DFT results

At the a Pourbaix diagram (r2SCAN, with tabulated energies of ions and oxides) level, tetragonal La2SnO2 (I4/mmm) (pH: 7) shows a driving force to decompose in water at pH 7 and 1.23 V of 2.39 eV per atom, a share of its atoms other than O and H that dissolve or leave as gas at pH 7 and 1.23 V of 67 % and a volume of the solids with oxygen that it turns into at pH 7 and 1.23 V, over its own of 0.3.

According to r2SCAN+rVV10, orthorhombic K2Pd3S4 (Fddd) has an energy of formation of -0.83 eV per atom.

At the DFT-r2SCAN level, Hf2NbSn (Cmcm) shows a volume of 20.5 Å³ per atom.

According to DFT-r2SCAN, tetragonal Fe5Ni7 (P4/mmm) has a largest atomic moment of 2.96 μB, a magnetisation of 1.67 T, a size of the spin polarisation at Fermi level of 65 % and a lead of parallel spins over the best other order of 11 meV per magnetic atom.

According to r2SCAN+rVV10, alpha-Tl2Te2O5 has a net moment of 0.00 μB per atom.

At the DFT-r2SCAN level, the (1 0 -2) surface plane of monoclinic BaCuTe2 (P21/c) shows a surface energy of 0.18 J/m².

At the r2SCAN+rVV10 level, TlLa4Te3 (Pm-3m) shows a shear modulus of 30 GPa and a Young's modulus of 76 GPa.

According to r2SCAN+rVV10, monoclinic Ge2WO5 (P21/c) has a density of 5.42 g/cm³, an energy above competing phases of 136 meV/atom and a cohesive energy of 5.60 eV/atom.

At the DFT-HSE06 level, tetragonal ordered Al2CSe0.5S0.5 (I-4) shows a theoretical least direct gap of 2.29 eV.

At the strained cells' stresses (r2SCAN+rVV10) level, tetragonal AgBe2AlTe4 (I-42m) shows a longitudinal modulus, as AMSET was given it of 91 GPa.

At the DFT-r2SCAN level, the (1 1 2) surface plane of orthorhombic Mg2Pt2Ga (Immm) shows a surface energy of 1.15 J/m².

According to Boltzmann equation in the hybrid HSE06, Al4B6O15 (R3) has a share of the lattice thermal conductivity that is tunnelling between modes at 300 K by the Boltzmann equation in HSE06 of 3.12 %, a ratio of the best direction's lattice thermal conductivity to the worst's at 300 K by the Boltzmann equation in HSE06 of 2.19, a lattice thermal conductivity in its worst direction at 300 K by the Boltzmann equation in HSE06 of 10.11 W/(m K), a mean width of the phonons, as a share of their frequency, in HSE06 at 300 K of 0.8 % and a mean lattice thermal conductivity at 300 K by the Boltzmann equation in HSE06 of 14.12 W/(m K).

According to r2SCAN+U, monoclinic Zn3Mo2O9 (P21/m) has a theoretical band gap of 3.31 eV.

According to perturbation theory (r2SCAN), orthorhombic CuCdAlTe3 (C2221) (temperature: 600, bands: hse06, carriers: electrons, doping: 19) has an electronic permittivity, as AMSET was given it of 8.3.

According to r2SCAN+U, trigonal CaFeTeO6 (P312) (remark: the magnetic order is undecided) has a net moment of 0.44 μB per atom.

At the r2SCAN+U level, 12R-Ba4CeMn3O12 shows a highest vibration at Γ, without the longitudinal shift of 767 cm⁻¹, a share of the strongest infrared line in the strength of all of 30 %, a strength of the strongest infrared line of 6603 km/mol per formula unit, a strength per volume of all the infrared lines of 79.10 km/mol per Å³ and a frequency of the strongest infrared line of 553 cm⁻¹.